Y2Se3 (space group R-3m) by LDA -> volume 26.8 Å³/atom
Y3InO6 (space group Pc) by r²SCAN -> volume 13.6 Å³/atom
TiTaWMo (space group Cmm2) by SevenNet-l3i5 (machine-learned potential) -> volume 16.5 Å³/atom
PbBi (space group P4/mmm) by GGA-PBE -> volume 32.2 Å³/atom
WRh3 (space group P63/mmc) by MACE-MPA-0 (machine-learned potential) -> volume 14.4 Å³/atom; vs experiment: volume 14.00 Å³/atom (diffraction)
indium(II) selenide (space group Pnnm) by GGA-PBEsol -> volume 25.5 Å³/atom
ScGaN2 (space group P4/mmm) by MACE-MPA-0 (machine-learned potential) -> volume 10.8 Å³/atom
SnGe2Si5 (space group Amm2) by PET-OMat-S (machine-learned potential) -> volume 22.9 Å³/atom
calcium diantimonide (space group P21/m) by GGA-PBE -> volume 28.8 Å³/atom
PtCrSb2 (space group P-3m1) by GGA-PBEsol -> volume 20.1 Å³/atom
Al2Ga6Te3Se3S2 (space group Pm) by PET-OMAD-S+D3(BJ) (machine-learned potential) -> volume 24.2 Å³/atom
alpha-quartz silicon(IV) oxide by SevenNet-0 (machine-learned potential) -> volume 13.4 Å³/atom; vs experiment: volume 12.58 Å³/atom (diffraction)
RuPd2NiGe2 (space group P-4m2) by GGA-PBEsol -> volume 14.1 Å³/atom
14H-cadmium diiodide by PET-OMat-S+D3(BJ) (machine-learned potential) -> volume 35.7 Å³/atom; vs experiment: volume 35.47 Å³/atom (diffraction)
CdHgS2 (space group Pmn21) by PET-MAD-S 1.6+D3(BJ) (machine-learned potential) -> volume 25.4 Å³/atom
zinc germanium dinitride (space group R-3m) by GGA-PBE -> volume 9.9 Å³/atom; vs experiment: ZnGeN2 (Pna21): volume 11.40 Å³/atom (diffraction)